Simulation summary

Crystal & Symmetry & System & Theory & Remark & Result & expt. \\
\hline
Li$_{2}$Ba$_{2}$ZrS$_{5}$ & C2/m & -0.5% biaxial strain parallel to (001) & r2SCAN & - & longest distance from Zr to its first shell of neighbours 2.657 Å; strain normal to the (001) plane 0.462 % & - \\
MgZnO2 & P4/nmm & - & DD-RSH-CAM & - & calculated smallest direct gap 6.029 eV & MgZnO2 (alloy, P63mc): band gap = 4.5 eV (film) \\
CdMgTe$_{2}$ & P4/mmm & - & SevenNet-l3i5 (machine-learned potential) & - & lowest optical phonon at the zone centre (negative if imaginary) 19.80 cm⁻¹ & - \\
Hg$_{2}$SnGeSb$_{4}$ & I-4 & - & PBEsol+D3(BJ) & doubtful: it includes the strain energy of another functional's geometry & energy of formation 0.1 eV/atom & - \\
CaZnAgSi$_{2}$ & I-4m2 & - & PBEsol & without LO-TO splitting & top optical phonon 459 cm-1 & - \\
In$_{6}$N$_{3}$PAs$_{2}$ & P31m & at 8 GPa & r2SCAN & - & lowest optical phonon at the zone centre (negative if imaginary) 42.24 cm⁻¹ & - \\
MgScPdNi & F-43m & - & LDA & - & density of states within about 0.2 eV of the Fermi level 0.626 states/eV per atom; mean Fermi velocity 5.534 10⁵ m/s; Drude plasma energy (mean over directions) 6.494 eV; resistivity times mean free path, ρλ (mean over directions) 7.306 10⁻¹⁶ Ω m² & - \\
PbGe$_{3}$O$_{8}$ & R-3 & - & HISS+SOC & - & calculated band gap 3.4 eV & - \\
Hf$_{2}$W$_{3}$Mn & R-3m & - & optPBE-vdW & without LO-TO splitting & top optical phonon 294 cm-1 & - \\
Ba$_{2}$PbSnSe$_{3}$S & Pm & uniaxially strained by +1% along [001] & PET-OMat-S (machine-learned potential) & - & volume 33 Å³/atom & - \\
TiVCo$_{2}$Bi$_{2}$ & P-4m2 & - & LDA & - & net moment 0.2 μB/atom & - \\
MgMn2NAs & Cmcm & - & SevenNet-l3i5 (machine-learned potential) & - & bulk modulus 107 GPa & - \\